ureyite (CrNaSi₂O₆) by DFT-r2SCAN → cohesion energy 5.85 eV per atom
eta-Ni₂Ti₄O by r2SCAN0 → magnetization M 0.51 μB/atom
Ti₄O₇ (tetratitanium heptoxide) in P1̄ by optB86b-vdW → V/N 10.5 Å^3/atom; vs lab value: volume 10.57 Å³/atom (diffraction)
scheelite-type europium(II) tungstate by PBE0 (remark: of the electrons alone, at long wavelengths) → refractive index 1.92, birefringence 0.0141